Simulation summary

DFT-HSE06 gives the (110) surface of Cd2SSe in I-42d (6.3 Å film) a calculated lowest direct bandgap of 2.499 eV. DFT-HSE06 predicts that MgHg4SeTe4 in Imm2 has a calculated lowest direct bandgap of 0.324 eV. HISS predicts that a (11-20) slab of HgZn2Se2Te in P3m1 (4.2 Å film) has a calculated lowest direct bandgap of 3.004 eV. DFT-PBEsol gives a (0 0 1) slab of TiSiO4 in P-42_1m (17.1 Å film) a calculated lowest direct bandgap of 1.535 eV. DFT-PBEsol predicts that a (1 1 0) slab of Al2CO in I-42d (4.7 Å film) has a calculated lowest direct bandgap of 0.746 eV. HSEsol gives a (0 1 0) slab of SrScCuTe3 in P2_1/m (8.4 Å film) a calculated lowest direct bandgap of 2.037 eV. DFT-HSE06 predicts that Cs3Au2Br in P4/mmm has a calculated lowest direct bandgap of 2.688 eV. HISS+SOC predicts that a two-dimensional crystal of W2Mo3S9Se in Cm (2 layers) has a calculated lowest direct bandgap of 1.876 eV and a hole effective mass (harmonic mean over directions) of 0.891 m₀. r²SCAN+D3(BJ) gives Cu2CdGeSTe3 in Cm a calculated lowest direct bandgap of 0.288 eV. DFT-HSE06 gives ordered RbCl0.8I0.2 in I4/mmm a calculated lowest direct bandgap of 5.090 eV. HISS gives a two-dimensional crystal of YSI in Pmmn (1 layer) a calculated lowest direct bandgap of 4.243 eV and a hole effective mass (harmonic mean over directions) of 0.452 m₀. N12 gives a (11-20) slab of RbBrF2 in R-3m (9.1 Å film) a calculated lowest direct bandgap of 3.105 eV. HSE12s gives RbHS in R3m a calculated lowest direct bandgap of 4.237 eV. DFT-PBEsol gives a (0 1 0) slab of Ba2Bi2O2Te3 in C2/m (8.7 Å film) a calculated lowest direct bandgap of 1.086 eV. HISS gives a two-dimensional crystal of SiP in R-3m (2 layers) a calculated lowest direct bandgap of 3.170 eV. When bulk SiP (Cmc21) is measured, the band gap is 1.71 eV. DFT-HSE06 gives Tl2ZnSnSe4 in I-42m a calculated lowest direct bandgap of 1.118 eV. DFT-HSE06 predicts that RaF2 in Fm-3m has a calculated lowest direct bandgap of 8.064 eV. GW (G0W0 from PBEsol) gives a (11-20) slab of CdZn2S2Se in R3m (3.9 Å film) a calculated lowest direct bandgap of 4.732 eV. HSE03 predicts that a (1 1 0) slab of Ag5Te2Se in C2/c (8.7 Å film) has a calculated lowest direct bandgap of 0.159 eV. HISS predicts that ScIn3GaN5 in R3m has a calculated lowest direct bandgap of 2.089 eV and a hole effective mass (harmonic mean over directions) of 0.649 m₀. GW (G0W0 from r²SCAN) gives a (0 1 0) slab of NiSiSe in Pca2_1 (11.4 Å film) a calculated lowest direct bandgap of 1.007 eV. HSE06@PBE gives the (100) surface of rutile GeO2 in P42/mnm (6.6 Å film) a calculated lowest direct bandgap of 4.215 eV. Measurements on bulk GeO2 (rutile, P42/mnm) find an optical gap of 5.35 eV (direct-allowed transition). HISS+SOC gives the (110) surface of Bi2SeO6 in Ccce (8.0 Å film) a calculated lowest direct bandgap of 4.225 eV. DFT (LDA) predicts that a (1 1 0) slab of SrPbSe2 in P4/mmm (15.4 Å film) has a calculated lowest direct bandgap of 0.891 eV. HISS predicts that a (0 1 0) slab of Cu2O3 in Fdd2 (5.9 Å film) has a calculated lowest direct bandgap of 2.183 eV. r²SCAN+rVV10 gives a (0 1 0) slab of BiGaO3 in Pmc2_1 (5.9 Å film) a calculated lowest direct bandgap of 2.407 eV. DFT-r2SCAN gives TlHfS2F in P2_1/m a calculated lowest direct bandgap of 1.714 eV. DFT-r2SCAN predicts that a (11-20) slab of In3Al2N2P3 in R3m (7.6 Å film) has a calculated lowest direct bandgap of 1.146 eV. DFT-r2SCAN gives a (1 0 0) slab of KAuO2 in Cmcm (6.5 Å film) a calculated lowest direct bandgap of 1.295 eV. HISS predicts that a two-dimensional crystal of GaTe in R-3m (3 layers) has a calculated lowest direct bandgap of 1.992 eV. As measured, GaTe (P63/mmc) has a smallest direct gap of 1.45 eV (film, optical transmission). HISS predicts that a (0001) slab of YLuO3 in R-3 (14.9 Å film) has a calculated lowest direct bandgap of 4.158 eV. TASK predicts that a two-dimensional crystal of ThOI2 in R3m (2 layers) has a calculated lowest direct bandgap of 2.576 eV.